KNaPH [P3m1, #156], -1.5% strain applied along the [11$\bar{2}$0] axis by HSE06 hybrid DFT → volume 23 Å³ per atom
Cs$_{3}$BiO$_{4}$ [Imm2, #44] by r2SCAN meta-GGA → volume 28 Å³ per atom
SiSeS [P$\bar{4}$m2, #115] by r2SCAN+D3(BJ) → volume 23 Å³ per atom
Hf$_{3}$VCo$_{4}$ [P4/mmm, #123] by r2SCAN meta-GGA (remark: doubtful) → volume 15 Å³ per atom
TlIBr$_{6}$ [P$\bar{1}$, #2] by r2SCAN meta-GGA → volume 38 Å³ per atom
Sr2HfNbO6 [P4/mmm] by optB88-vdW → volume 14 Å³ per atom
ordered Sn$_{1.5}$Si$_{1.5}$Pb [P3m1, #156] by GGA-PBEsol → volume 30 Å³ per atom
C$_{14}$H$_{24}$Pb$_{2}$ [C2/m, #12] by r2SCAN+D3(BJ) → volume 11 Å³ per atom
Nb$_{6}$GaBi [Pm$\bar{3}$, #200] by N12 → volume 18 Å³ per atom
perovskite YCrO$_{3}$, -0.8% strain applied along the [100] axis by r2SCAN meta-GGA (remark: not the ground state) → volume 11 Å³ per atom
MgTa2B6 [P6/mmm] by r2SCAN meta-GGA → volume 9 Å³ per atom
NaC$_{9}$H$_{7}$O$_{7}$ [P$\bar{1}$, #2], -1% strain applied along the [001] axis by r2SCAN meta-GGA → volume 10 Å³ per atom [experimental value: unstrained NaC9H7O7 (P-1): volume = 10.08 Å³/atom (296 K, diffraction)]
Al$_{4}$GaNP$_{4}$ [Imm2, #44], -1% strain applied along the [001] axis by r2SCAN meta-GGA → volume 18 Å³ per atom
CuAuLi$_{8}$ [I4$_{1}$/a, #88] by HSE06 hybrid DFT → volume 16 Å³ per atom
BaIrPb [P4/nmm], at 8 GPa by PET-OMat-S (machine-learned potential) → volume 26 Å³ per atom
Hf$_{8}$W [I4/mmm, #139] by r2SCAN meta-GGA → volume 22 Å³ per atom
Sn$_{7}$Ge$_{2}$Si$_{5}$ [R3m, #160] by PET-OMAD-S (machine-learned potential) → volume 27 Å³ per atom
FePtNiSi$_{3}$ [Pmm2, #25] by PET-OMat-S (machine-learned potential) → volume 14 Å³ per atom
C$_{7}$H$_{13}$Cl$_{2}$N [P2$_{1}$2$_{1}$2$_{1}$, #19] by r2SCAN+D3(BJ) → volume 9 Å³ per atom [experimental value: volume = 9.96 Å³/atom (293 K, diffraction)]
Ag$_{2}$SnS$_{2}$Te [Cmc2$_{1}$, #36] by MACE-MPA-0 (machine-learned potential) → volume 28 Å³ per atom
wolframite-type MgWO4 [P2/c], -0.5% uniaxial strain along [010] by PET-OMAD-S+D3(BJ) (machine-learned potential) → volume 11 Å³ per atom [experimental value: unstrained MgWO4 (P2/c): volume = 10.98 Å³/atom (diffraction)]
Ca$_{2}$CrO$_{3}$Br [P4/nmm, #129] by r2SCAN+D3(BJ) (remark: not the ground state) → volume 15 Å³ per atom
CoPt$_{5}$Zn$_{4}$ [P4/mmm, #123] by r2SCAN+rVV10 → volume 14 Å³ per atom
inverse perovskite La$_{3}$InN by vdW-DF-cx → volume 26 Å³ per atom [experimental value: volume = 26.96 Å³/atom (diffraction)]
Sr$_{6}$SnO$_{8}$ [Fm$\bar{3}$m, #225] by TPSS → volume 18 Å³ per atom
BaSbAsO$_{6}$ [P312, #149] by GGA-PBEsol → volume 15 Å³ per atom
Sn$_{2}$Ge$_{5}$Te$_{7}$ [R$\bar{3}$m, #166], -1% strain applied along the [0001] axis by GGA-PBEsol → volume 27 Å³ per atom
MgLa$_{3}$O [Pm$\bar{3}$m, #221], +2% strain applied along the [001] axis by r2SCAN meta-GGA → volume 27 Å³ per atom
Sn2Ge3Se2Te3 [Imm2], +3% uniaxial strain along [001] by HSE06 hybrid DFT → volume 28 Å³ per atom
Zn$_{2}$SiO$_{4}$-II, external pressure of 2.5 GPa by SevenNet-l3i5 (machine-learned potential) → volume 12 Å³ per atom [experimental value: Zn2SiO4 (R-3) at ambient pressure: volume = 12.52 Å³/atom (diffraction)]
BaYCo$_{4}$P$_{4}$ [P4/mmm, #123], external pressure of 3 GPa by GGA-PBEsol → volume 15 Å³ per atom
In$_{2}$Ge$_{2}$S$_{7}$ [Fd$\bar{3}$m, #227], external pressure of 2 GPa by r2SCAN meta-GGA → volume 20 Å³ per atom